Simulation summary

sodium iridate (C2/m, #12) was studied in revTPSS (remark: without LO-TO splitting), where its highest optical phonon frequency at Γ equals 545 cm-1. Within PET-OMATPES (a learned potential that was trained on r²SCAN), at its own relaxed structure and not DFT's, hexagonal titanium diboride is found to have a V/N of 8.5 A^3/atom. Measurements on it find a volume of 8.55 Å³/atom (diffraction). Within DFT-r2SCAN, monoclinic sodium nickel dioxide is found to have a V/N of 9.8 A^3/atom. When it is measured, the volume is 9.98 Å³/atom (diffraction). SmCrO3 (Pnma) was studied in vdW-DF2, where its cell length a equals 5.692 Å, its unit-cell parameter b equals 7.817 Å and its lattice constant c equals 5.467 Å. In experiments on it, a = 3.812 Å (perovskite, cubic or pseudocubic perovskite cell, on the paper's own axes). Within LAK, Ba2BiInSe5 (Cmc21, #36) (on the r2SCAN+rVV10 structure) is found to have a theoretical bandgap of 1.71 eV. Experimentally, Ba2BiInSe5 (Cmc21) has a band gap of 1.4 eV. Within B3LYP, ZnCr2O4 (Fd-3m) is found to have an ε(0) of 9.7. Within DFT-HSE06, TmPt3 (Pm-3m) (remark: 4f moments left out) is found to have a magnetic moment of 0.05 Bohr magnetons per atom. Within r²SCANh, Heusler Co2TiSn (Fm-3m, #225) is found to have a V/N of 13.9 A^3/atom. When Co2TiSn (Fm-3m) is measured, the volume is 14.02 Å³/atom (diffraction).